First-principles data

orthorhombic silicon dioxide (space group No. 56) (ε_biax = +3% in the (100) plane) was studied in r2SCAN (remark: doubtful), where its total energy per atom referenced to zero strain equals 15.59 meV atom⁻¹. Within SevenNet-0 (machine-learned potential), ferroelectric orthorhombic hafnia (ε_biax = -1% in the (001) plane) is found to have an atomic volume of 11 Å3/atom. Experimentally, unstrained HfO2 (P21/c) has a volume of 11.53 Å³/atom (diffraction). HfSi5N8 (space group R-3m) was studied in MACE-MPA-0 (machine-learned potential), where its enthalpy of formation equals -0.9 eV/atom. Within PET-MAD-S 1.6 (machine-learned potential), orthorhombic zinc silicon nitride (space group No. 46) (remark: without LO-TO splitting) is found to have a top zone-centre optical mode of 1049 cm⁻¹.